DFT (PBEsol) predicts that Al3PAs2 [P3m1] (+1.2% biaxial strain in the (0001) plane) has an atomic volume of 22 Å³ per atom.

When Pd (Fm-3m) is measured, the volume is 14.71 Å³/atom (diffraction). GFN1-xTB (tight binding) predicts that fcc Pd has an atomic volume of 16 Å³ per atom.

DFT (PBEsol) predicts that GdFe4Al8 [I4/mmm] (-1.6% biaxial strain in the (001) plane) has a density of states within about 0.4 eV of the Fermi energy of 0.589 states/eV per atom, a near-EF spin polarization of -25.48 %, a maximum local spin moment of 6.902 μB, an E_strain of 7.390 meV per atom and a half-trace of the in-plane stress tensor (compression negative) of -5.240 GPa.

AM05+U predicts that rhombohedral VCrO₃ [R3c, No. 161] has a net magnetization of 0.2 μB per atom.

In the lab, NbAgO3 (phase not stated) shows a band gap of 2.8 eV (approximate). DFT (r2SCAN) gives tetragonal NbAgO₃ [P4/mbm, No. 127] a calculated band gap of 1.3 eV.

DFT (PBEsol) predicts that trigonal GeSi₂ [P3̄m1, No. 164] (+2% (0001) biaxial strain, out-of-plane dimension fixed) has a me* of 0.28 m_0.

DFT (r2SCAN) gives orthorhombic TiNBr [Cmmm, No. 65] (at 6 GPa) a density of states within about 0.2 eV of the Fermi energy of 0.237 states/eV per atom.

DFT (PBEsol) gives hexagonal GaGe [P6₃mc, No. 186] (at the lattice parameters of SnGe) an avg. NN distance rNN of 2.606 Å and a mean Ga-site bond distance (CN = 4) of 2.644 Å.